Task: estimate the r²SCAN result for LiCu2NbS4 in P-42m.
Answer: volume per atom 23 Å³/atom

Q: What does r²SCAN give for MoGe in P213?
A: The volume per atom is 15 Å³/atom.

Task: estimate the r²SCAN result for In3GaN4 in Cm.
Answer: volume per atom 14 Å³/atom

Q: What does GGA-PBE give for Th3Pd3Au in R-3?
A: The volume per atom is 24 Å³/atom.

Q: What does DFT-LDA give for Ba5Ga in P4/mmm?
A: The volume per atom is 45 Å³/atom.

Task: estimate the r²SCAN result for RhBe3 in P-3m1.
Answer: volume per atom 9 Å³/atom

Q: What does r2SCAN+rVV10 give for YSiCl in P-3m1?
A: The volume per atom is 23 Å³/atom.

Task: estimate the r²SCAN result for MgAu2O4 in C2/c.
Answer: volume per atom 12 Å³/atom

Q: What does r²SCAN give for Fe3Si in Pm-3m?
A: The volume per atom is 12 Å³/atom.
As measured, Fe3Si (Fm-3m) has a volume of 11.24 Å³/atom (diffraction).

Q: What does r2SCAN+U give for NiGe3F6 in P3m1?
A: The volume per atom is 21 Å³/atom.

Task: estimate the r²SCAN result for ScIrS in F-43m.
Answer: volume per atom 18 Å³/atom

Task: estimate the r²SCAN result for Y2ScZrSb2 in P-4m2.
Answer: volume per atom 26 Å³/atom

Q: What does r²SCAN give for Ni3TlSnSe2 in R-3m?
A: The volume per atom is 18 Å³/atom.

Task: estimate the r²SCAN result for TaMo2N in P4/nmm.
Answer: volume per atom 13 Å³/atom

Task: estimate the HSE result for RbZn2AsTe in P3m1.
Answer: volume per atom 28 Å³/atom

Task: estimate the r2SCAN+rVV10 result for Ag2HgF4 in Pbam.
Answer: volume per atom 15 Å³/atom

Task: estimate the r2SCAN+rVV10 result for CdZrF6 in R-3.
Answer: volume per atom 15 Å³/atom

Task: estimate the vdW-DF-cx result for Tm2PtO2S2Cl2 in P-3m1.
Answer: volume per atom 19 Å³/atom

Q: What does r²SCAN give for Zr5Si3O in P63/mcm?
A: The volume per atom is 17 Å³/atom.

Task: estimate the r²SCAN result for LiZn3 in P63/mmc.
Answer: volume per atom 14 Å³/atom

Task: estimate the GGA-PBE result for TlGeCl3 in R-3.
Answer: volume per atom 38 Å³/atom

Task: estimate the r2SCAN+rVV10 result for Ba4Hg in Immm.
Answer: volume per atom 52 Å³/atom

Task: estimate the r²SCAN result for RbAlTiO4 in C2.
Answer: volume per atom 19 Å³/atom

Q: What does r²SCAN give for CsCl3 in R-3m?
A: The volume per atom is 32 Å³/atom.

Q: What does r2SCAN+rVV10 give for OsO2F in P4/mmm?
A: The volume per atom is 14 Å³/atom.

Task: estimate the GGA-PBEsol result for HfTaB3 in Cmcm.
Answer: volume per atom 12 Å³/atom

Task: estimate the r²SCAN result for Ba2SrIn3 in P-3m1.
Answer: volume per atom 37 Å³/atom

Task: estimate the r²SCAN result for ordered Na0.2Li0.8 in I4/mmm.
Answer: volume per atom 24 Å³/atom

Task: estimate the GGA-PBE result for ZrReSi in P-62m.
Answer: volume per atom 16 Å³/atom

Q: What does r2SCAN+rVV10 give for ordered K0.5Na0.5MgH3 in Fm-3m?
A: The volume per atom is 12 Å³/atom.

Q: What does r²SCAN give for YAlC in Cmcm?
A: The volume per atom is 16 Å³/atom.

Task: estimate the HSE result for BaSn2O5 in Cmmm.
Answer: volume per atom 14 Å³/atom